Simulation summary

DFT-LDA run on B2 MgAu in No. 221 finished: E_form = -0.66 eV/atom
r²SCAN run on orthorhombic GeSiO₄ in No. 65 (remark: doubtful: it includes the strain energy of another functional's geometry) finished: E_form = -2.35 eV/atom
optB88-vdW run on monoclinic Bi₂InSbS₂Te₄ in No. 6 (remark: doubtful: it includes the strain energy of another functional's geometry) finished: E_form = -0.31 eV/atom
r²SCAN run on monoclinic Zn₃Cd₂S₃Se₂ in No. 8 finished: E_form = -0.87 eV/atom
SevenNet-0 (machine-learned potential) run on trigonal rubidium bismuth aluminum oxide Rb₂Bi₂Al₂O₇ in No. 164 finished: E_form = -2.06 eV/atom
MACE-MPA-0 (machine-learned potential) run on B2 YCu finished: E_form = -0.24 eV/atom [measured: formation enthalpy -39 kJ/mol]
PBE+D3(BJ) run on TaSnS4 in P2/m, sheet, 1 layer finished: E_form = -0.71 eV/atom
PET-OMat-S (machine-learned potential) run on monoclinic intermetallic ZrTa₂Ga₉ in No. 12 finished: E_form = -0.26 eV/atom